Simulation summary

Formula  Symmetry  System  lab value  Functional  Remark  Average volume per atom [Å³/atom]
SrNiGa2  Cmcm  -  -  PBEsol  -  19.9
ordered Ga0.5Al0.5Bi  Aem2  -  -  MACE-MPA-0 (machine-learned potential)  -  32.8
CsVAs2O7  C2  biaxial ε_∥ = +3%, (010) plane  -  PBEsol  -  19.6
ordered Rb0.5K0.5CO  Cmcm  under uniaxial strain of -3% in the [010] direction  -  HSE06  -  17.6
MgZr3N4  I4/mmm  -  -  MACE-MPA-0 (machine-learned potential)  -  11.8
CaIr2Ga2  P4/mbm  -  -  PET-MAD-S 1.6 (machine-learned potential)  -  16.1
Hf5IrIn4  P4/mmm  -  -  PBEsol  -  20.0
wurtzite gallium arsenide  -  biaxial ε_∥ = +3%, (11-20) plane  unstrained GaAs (F-43m): volume 22.59 Å³/atom (diffraction)  PET-OMAD-S (machine-learned potential)  -  23.7
platinum(II) sulfide  P63mc  -  PtS (P42/mmc): volume 18.36 Å³/atom (diffraction)  SOGGA  doubtful: it relaxed to a cell whose proportions differ from the given one's by over 8%  17.5
MnCoPd2Ni8  P-1  +0.8% biaxial strain in the (001) plane  -  PET-OMat-S (machine-learned potential)  -  11.9
Pb3STe2  P3m1  -  -  LDA  doubtful  37.9
Ni2SSe2  R-3m  under 6 GPa pressure  -  rev-vdW-DF2  -  15.0